Crystal, Symmetry, System, Theory, Remark, Formation enthalpy [eV per atom], expt.
Cu₅PdP₂As₂, Fmm2, -, PET-OMAD-S (machine-learned potential), -, 0.06, -
ZrSn2SeS5, -, sheet, PBEsol, -, -0.74, -
Sn2GeSi, P3m1, -, r²SCAN, -, 0.14, -
MgZnSc₄Se₈, F4̄3m, -, PBE, doubtful: it includes the strain energy of another functional's geometry, -1.48, -
YSc₃Al₂N₆, Pmm2, -, PBEsol, -, -1.66, -
W2MoS6, Cm, "sheet, 1 layer", PBE+D3(BJ), -, -0.88, -
sodium thioarsenate, I4̄3m, -, PBEsol, -, -0.78, -
V5B2Si, I4/mcm, -, LDA, doubtful: it includes the strain energy of another functional's geometry, -0.72, -
CoCuSi₂, Pmc2₁, -, PBEsol, -, -0.32, -
HfZr₅N₆, C2/m, -, PBE, doubtful: it includes the strain energy of another functional's geometry, -1.75, -
Ti₃MoN₂, Imm2, -, PET-OMAD-S (machine-learned potential), -, -1.25, -
AlIn₂Ga₉Se₁₂, P31m, -, PET-OMAD-S+D3(BJ) (machine-learned potential), -, -0.50, -
BaSrZr₂O₆, I4̄2m, -, PBEsol, doubtful: it includes the strain energy of another functional's geometry, -3.38, -
Cs₂SnBrClI₄, I4mm, -, SevenNet-l3i5+D3(BJ) (machine-learned potential), -, -1.35, -
ordered Sb₂Se₁.₅Te₁.₅, C2/m, -, PET-OMat-S (machine-learned potential), -, -0.20, -
ordered W₀.₅Mo₀.₅Si₂, C2/m, -, PBEsol, doubtful: it includes the strain energy of another functional's geometry, -0.52, -
GaB3Sb2P2, Cmm2, -, LDA, -, 0.17, -
MoFeAl6, C2/m, -, LDA, doubtful: it includes the strain energy of another functional's geometry, -0.21, -
Sr₂ZrTiO₆, I4/m, -, SevenNet-0 (machine-learned potential), -, -3.22, -
Sr₂AuC, Cmcm, -, r²SCAN, doubtful: it includes the strain energy of another functional's geometry, 0.12, -
Fe6AlAsN2, I-42m, -, r²SCAN, doubtful: it includes the strain energy of another functional's geometry, 0.01, -
Pt₆Se₅STe₆, P31m, -, PBE+D3(BJ), -, -0.37, -
copper(II) selenide, P4/nmm, "2D sheet, 1 layer", revPBE+D3(BJ), doubtful: it includes the strain energy of another functional's geometry, 0.25, -
Zn₆Se₃TeS₂, P2, -, PBEsol, -, -0.50, -
ScAl₃O₆, R3, -, PBE, doubtful: it includes the strain energy of another functional's geometry, -3.05, -
Mg₂CdIn₂SiO₈, Cm, -, SevenNet-0 (machine-learned potential), -, -2.04, -
InSbSe₃, R3m, "2D sheet, 1 layer", PBE+D3(BJ), -, -0.32, -
monoclinic gallium oxide, -, -, RPBE, doubtful: it includes the strain energy of another functional's geometry, -1.58, formation enthalpy = -1089 kJ/mol (298.15 K)
CsCl-type iron monoaluminide, -, -, optB86b-vdW, doubtful: it includes the strain energy of another functional's geometry, -0.36, formation enthalpy = -50 kJ/mol (thermochemical measurement)
chalcopyrite magnesium germanium phosphide, -, -, PBE, -, -0.34, -
ZrMoN₂, P6̄m2, -, LDA, doubtful: it includes the strain energy of another functional's geometry, -1.33, -
GeCrTe3, R-3, -, PBE+D3(BJ), -, -0.18, -